Measurements on UGe3 (Pm-3m) find a volume of 18.60 Å³/atom (diffraction).
Q: What does r²SCAN give for UGe3 (Pm-3m)?
A: The mean atomic volume is 18.3 Å3/atom.

When C8H10N14O4 (P-1) is measured, the volume is 9.96 Å³/atom (150 K, diffraction).
Q: What does rVV10 give for C$_8$H$_{10}$N$_{14}$O$_4$ (P$\bar{1}$)?
A: The mean atomic volume is 9.7 Å3/atom.